Simulation summary

AsBa2LuO6 (space group Fm-3m, #225)
functional: MACE-MPA-0 (machine-learned potential)
shear modulus (Hill average): 93.61 GPa
Young's modulus (Hill average): 229.4 GPa
elastic constant C11: 260.3 GPa
elastic constant C12: 78.43 GPa
elastic constant C44: 95.46 GPa
Poisson's ratio (Hill average): 0.225

Ba4PPt (space group P2/m, #10)
functional: rMGGAC
density of states within about 0.2 eV of the Fermi level: 0.607 states/eV per atom

AgCaF6Sc (space group P3, #143)
functional: r2SCAN
elastic constant C33: 165.9 GPa
elastic constant C44: 49.67 GPa
Poisson's ratio (Hill average): 0.330
longitudinal speed of sound in a polycrystal: 5.781 km/s
transverse speed of sound in a polycrystal: 2.910 km/s
elastic Debye temperature: 428.2 K

CuO2SSi (space group Pmc2_1, #26), at a pressure of 2 GPa
functional: PBEsol+D3
remark: doubtful: the run may have ended in a false, metastable or unconverged electronic or spin state
largest spin moment on one atom: 0.000 μB

Ag2CuRh (space group P4mm, #99)
functional: MS1
volume: 14.7 Å³/atom

Rh2ScZr (space group Fm-3m, #225)
functional: PBEsol
formation energy: -0.88 eV/atom

Cd2PSb3Si2 (space group C2, #5)
functional: PBEsol
remark: without LO-TO splitting
highest zone-center phonon: 428 cm-1

Pb3S4Sn (space group R-3m, #166), cell parameters taken from Pb3SnSe4
functional: PBEsol
lowest optical phonon at the zone centre (negative if imaginary): -75.17 cm⁻¹

RhTiZr (space group P4/nmm, #129)
functional: PBEsol
formation energy: -0.57 eV/atom

rock-salt OZn (space group Fm-3m, #225), uniaxially strained by +1.5% along [001]
functional: HSE06
calculated band gap: 2.57 eV
experimental value: unstrained OZn (wurtzite): band gap 3.44 eV (direct, T up to about 10 K)

CaRb2S4Th (space group P2/m, #10)
functional: optB88-vdW
hole mass (harmonic mean over directions): 1.204 m_e

AgAlZr2 (space group P4/mmm, #123)
functional: LDA
bulk modulus: 122 GPa

NiAs-type AlAs (space group P6_3/mmc, #194), +2.4% (0001) biaxial strain
functional: optB88-vdW
volume: 19.8 Å³/atom
experimental value: unstrained AlAs (F-43m): volume 22.67 Å³/atom (diffraction)

As4Mg5Sr (space group P-3m1, #164)
functional: PBEsol
electron effective mass: 0.37 m_e

Cu3PSSe3 (space group Cm, #8)
functional: PBE0
calculated band gap: 2.15 eV

Pd5Si (space group R32, #155)
functional: HSE06
lowest optical phonon at the zone centre (negative if imaginary): -61.39 cm⁻¹

Hg6S3Se2Te (space group P-4m2, #115)
functional: PBEsol
bulk modulus: 53 GPa

BaGaSi2Zn (space group I-4m2, #119)
functional: PBEsol
density of states within about 0.2 eV of the Fermi level: 0.219 states/eV per atom
shear modulus (Hill average): 40.00 GPa
Young's modulus (Hill average): 99.90 GPa
elastic constant C11: 97.41 GPa
elastic constant C12: 57.99 GPa
elastic constant C13: 41.53 GPa

ScCu2GaO4 (space group P-3m1)
functional: PET-OMat-S (machine-learned potential)
bulk modulus: 139 GPa

CaClO2Sb (space group P2_1/m, #11)
functional: PBEsol+D3(BJ)
formation energy: -2.24 eV/atom

Ba2FInO3 (space group P4/nmm, #129), +2% biaxial strain in (001), no Poisson relaxation
functional: r2SCAN
static dielectric constant: 26.9

Hf2IrPd (space group I4/mmm, #139)
functional: HSE06
lowest optical phonon at the zone centre (negative if imaginary): 43.97 cm⁻¹

Al3As4In (space group I-42m, #121)
functional: r2SCAN+D4+SOC
volume: 23.9 Å³/atom

BaGe2 (space group P-3m1, #164)
functional: HSE12s
calculated band gap: 0.00 eV
experimental value: BaGe2 (orthorhombic, Pnma): band gap 1.0 eV